r²SCAN gives Pd7Pt (Fm-3m) a single-crystal elastic constant C11 of 234 GPa, a single-crystal elastic constant C12 of 170 GPa and a single-crystal elastic constant C44 of 80.5 GPa.
r2SCAN shifted to the HSE06 gap predicts that Y₃ZrO₆ (R-3) has a refractive index extrapolated to infinite wavelength of 2.72, an ε_∞ of 7.39, a long-wavelength birefringence of 1.354, a birefringence Δn at 589 nm of 1.538, a lowest photon energy with direct absorption coefficient α_dir ≥ 1 μm⁻¹ of 1.08 eV and a calculated onset energy in excess of the band gap E_g of 0.63 eV.
r2SCAN+rVV10 predicts that KAgZnSe2 (Cmme) has a mean Bader effective charge Q_B of K of 0.84 e, a mean Bader effective charge Q_B of Ag of 0.19 e, a mean Bader effective charge Q_B of Zn of 0.79 e and a mean Bader effective charge Q_B of Se of -0.91 e.
r²SCAN predicts that Zr₄C₂SbP (P-6m2) has a resistivity × MFP, worst axis of 94.5 ×10⁻¹⁶ Ω m².
r2SCAN shifted to the HSE06 gap gives Li₃Rh₂PuS₆ (C2/m) a refractive index at 589 nm at 54° to the c axis of 2.97, an index of refraction at 589 nm along a principal axis tilted 39° from b of 3.04 and a refractive index at 589 nm at 40° to the c axis of 3.13.
r2SCAN shifted to the HSE06 gap predicts that CsBi(SeO₄)₂ (R-3) has a refractive index extrapolated to infinite wavelength of 1.78, an ε_∞ of 3.16, an index of refraction n for 589 nm light of 1.81, a long-wavelength birefringence of 0.017, a birefringence Δn at 589 nm of 0.018 and an Abbe no. of 32.
r²SCAN gives Ag₅Au₄ (I4/mmm) a shortest Ag–Au distance of 2.89 Å.
Measurements on CsLiBaP2O7 (P21/c) find a volume of 16.47 Å³/atom (296 K, diffraction). r²SCAN gives CsLiBaP₂O₇ (P2₁/c) a mean atomic volume of 16.6 Å^3/atom.